Computed values

We ran HSE06 on MgCa₂TeSe₂ (space group Immm, orthorhombic) and found that its calculated least direct gap is 2.67 eV and its calculated band gap with spin-orbit coupling is 2.44 eV. We ran HSE06 on MgSiP₂ (space group Pna2₁, orthorhombic) and found that its calculated least direct gap is 2.67 eV. Measurements on MgSiP2 (chalcopyrite, I-42d) find a band gap of 2.34 eV (UV-vis-NIR transmittance). When Sc₃Gd₂Rb₅O₁₀ (space group Cmcm, orthorhombic) is calculated with HSE06, the calculated least direct gap is 5.02 eV and the calculated band gap with spin-orbit coupling is 4.96 eV. We ran HSE06 on Al₄Ge₃O₁₂ (space group I222, orthorhombic) and found that its calculated least direct gap is 5.26 eV. We ran HSE06+D3 on ordered Cd₀.₅Zn₀.₅Te (space group I4̄2d, tetragonal) and found that its calculated least direct gap is 2.00 eV, its calculated band gap with spin-orbit coupling is 1.70 eV, its density is 5.93 g/cm³ and its energy above competing phases is 4 meV/atom. We ran HSE06 on AuCs₅I₄ (space group C2/m, monoclinic) and found that its calculated least direct gap is 3.96 eV. We ran r²SCANh on InZnAsTe (space group R3m, rhombohedral) and found that its calculated least direct gap is 1.08 eV, its calculated band gap with spin-orbit coupling is 0.88 eV, its density is 5.59 g/cm³ and its energy above competing phases is 12 meV/atom. When Si₃As (space group P3̄m1, trigonal) is calculated with HSE06, the calculated least direct gap is 1.61 eV and the calculated band gap with spin-orbit coupling is 0.88 eV. We ran r²SCANh on β-UCdO₄ and found that its calculated least direct gap is 3.34 eV and its density is 8.12 g/cm³. When SnGa₅La₃O₁₄ (space group P321, trigonal) is calculated with HSE06, the calculated least direct gap is 5.30 eV, the calculated band gap with spin-orbit coupling is 5.18 eV, the density is 6.00 g/cm³ and the energy above competing phases is -8 meV/atom. As measured, it has a band gap of 4.6 eV (UV-vis absorption edge). We ran r²SCAN0 on NaSr₄GdYAlB₆O₁₈ (space group P1, triclinic) and found that its calculated least direct gap is 7.87 eV, its density is 4.45 g/cm³ and its energy above competing phases is 18 meV/atom. When Gd5Bi3O12 (space group Im-3m) is calculated with r2SCAN, the calculated least direct gap is 2.87 eV. When GaCuSrBaO₃Se (space group P4/nmm, tetragonal) is calculated with HSE06, the calculated least direct gap is 1.41 eV and the calculated band gap with spin-orbit coupling is 1.32 eV. We ran HSE06 on ZrY₂O₅ (space group Pnma, orthorhombic) and found that its calculated least direct gap is 4.70 eV. When MgFeGe2O6 (space group C2/c) is calculated with r²SCAN+U, the calculated least direct gap is 1.30 eV. When Al₂CaO₄ (space group R3̄m, rhombohedral) is calculated with HSE06, the calculated least direct gap is 4.13 eV. We ran HSE06 on RhBiSr₂O₅ (space group Pnma, orthorhombic) and found that its calculated least direct gap is 1.02 eV and its calculated band gap with spin-orbit coupling is 0.63 eV. We ran HSE06 on Cr₅Bi₂O₁₈ (space group C2, monoclinic) and found that its calculated least direct gap is 2.88 eV and its calculated band gap with spin-orbit coupling is 2.81 eV. We ran HSE06 on Ga₃CuP₂Se₂ (space group P4̄m2, tetragonal) and found that its calculated least direct gap is 1.55 eV, its density is 4.81 g/cm³ and its energy above competing phases is 9 meV/atom. We ran r2SCAN on Zr₃O₃N₂ (space group P1̄, triclinic) and found that its calculated least direct gap is 2.86 eV. We ran HSE06 on Bi2CoIrSe2 (space group P212121) and found that its calculated least direct gap is 0.99 eV. When InCuSeS (space group I2₁2₁2₁, orthorhombic) is calculated with HSE06, the calculated least direct gap is 1.07 eV, the density is 5.19 g/cm³ and the energy above competing phases is 6 meV/atom. As measured, InCuSeS (I-42d) has a band gap of 1.25 eV (powder, diffuse reflectance). We ran PBE0 on PbSrTlCsF₆ (space group Cmcm, orthorhombic) and found that its calculated least direct gap is 4.13 eV, its calculated band gap with spin-orbit coupling is 3.17 eV, its density is 5.35 g/cm³ and its energy above competing phases is 87 meV/atom. We ran HSE06 on VTi₄Th₂Ca₂RbO₁₆ (space group P1̄, triclinic) and found that its calculated least direct gap is 1.83 eV. We ran HSE06 on β-SnF₂ and found that its calculated least direct gap is 4.91 eV. When Al₃NaSi₂F₁₈ (space group P3̄m1, trigonal) is calculated with HSE06, the calculated least direct gap is 9.15 eV. We ran HSE06 on Nb₂BaO₆ (space group P3̄c1, trigonal) and found that its calculated least direct gap is 5.70 eV, its calculated band gap with spin-orbit coupling is 5.38 eV, its density is 4.96 g/cm³ and its energy above competing phases is -67 meV/atom. As measured, Nb2BaO6 (C2221) has a band gap of 3.84 eV (powder, diffuse reflectance) and a band gap of 3.77 eV (powder, diffuse reflectance). As measured, Nb2BaO6 (orthorhombic) has a density of 5.44 g/cm³ (298 K). We ran HSE06 on BeZn₂O₃ (space group Imm2, orthorhombic) and found that its calculated least direct gap is 3.56 eV. We ran HSE06 on Sc₃O₄F (space group Pnma, orthorhombic) and found that its calculated least direct gap is 6.52 eV. When GeSe (space group Cc, monoclinic) is calculated with HSE06, the calculated least direct gap is 1.09 eV. As measured, GeSe (Pnma) has a smallest direct gap of 1.15 eV (single crystal, room-temperature absorption). When HfBa₄O₆ (space group R3̄c, rhombohedral) is calculated with HSE06, the calculated least direct gap is 4.51 eV and the calculated band gap with spin-orbit coupling is 4.50 eV. We ran HSE06 on Ir₃Sr₂O₈ (space group C2/m, monoclinic) and found that its calculated least direct gap is 1.51 eV.